DFT results

The (11-20) surface of Ba2RhNi2 (space group R-3m) (8.5 Å film) was studied in HISS, where its computed energy band gap equals 0.00 eV.
AgTaN2 (space group I-42d) was studied in HSE06, where its computed energy band gap equals 1.80 eV.
Within r2SCAN+D3(BJ)-ATM, AgMo$_{6}$ (space group Fmmm, orthorhombic) is found to have a computed energy band gap of 0.00 eV.
orthorhombic perovskite SnCdO$_{3}$ (100) (5.6 Å thick layer) was studied in HSE06, where its computed energy band gap equals 2.42 eV. When bulk SnCdO3 (Pnma) is measured, the band gap is 3.0 eV (powder).
Mg$_{3}$Ba (110) (space group Fm$\bar{3}$m, cubic) (22.0 Å thick layer) was studied in LDA, where its computed energy band gap equals 0.00 eV.
Within PBE0@PBE, HgK$_{4}$P$_{2}$ (11$\bar{2}$0) (space group R$\bar{3}$m, rhombohedral) (5.6 Å thick layer) is found to have a computed energy band gap of 1.78 eV.
Within HSE06+D3(BJ), a 2D sheet of Bi$_{5}$SbS$_{2}$Te$_{7}$ (space group Cm, monoclinic) (2-layer) is found to have a computed energy band gap of 1.12 eV.
Within HSE06, a sheet of Mo2SeTe3 (space group P2/m) (2 layers) is found to have a computed energy band gap of 1.44 eV.
Within HISS, MnP-type PdSi (space group Pnma) is found to have a computed energy band gap of 0.00 eV. In the lab, it shows a band gap of 0 eV (B31, a metal, no gap).
Ag$_{2}$AsSe$_{3}$ (010) (space group Imm2, orthorhombic) (6.0 Å thick layer) was studied in HSE06, where its computed energy band gap equals 0.00 eV.
Cr$_{3}$NbTa$_{3}$ (space group P$\bar{6}$m2, hexagonal) was studied in r2SCAN, where its computed energy band gap equals 0.00 eV.
Cd$_{6}$SSe$_{5}$ (10$\bar{1}$0) (space group P31m, trigonal) (6.4 Å thick layer) was studied in HSE12s, where its computed energy band gap equals 2.69 eV.
BeSiAs$_{2}$ (space group Pmn2$_{1}$, orthorhombic) was studied in PBEsol0, where its computed energy band gap equals 1.59 eV.
Within HSE06, Au$_{5}$Hf$_{3}$ (110) (space group P4/mmm, tetragonal) (12.4 Å thick layer) is found to have a computed energy band gap of 0.00 eV.
Within HSE06, the (001) surface of Ta3Mo (space group P21/m) (11.0 Å film) is found to have a computed energy band gap of 0.00 eV.
A 2D sheet of PbMgBr$_{4}$ (space group P2/m, monoclinic) (2-layer) was studied in HSE06+D3, where its computed energy band gap equals 3.85 eV.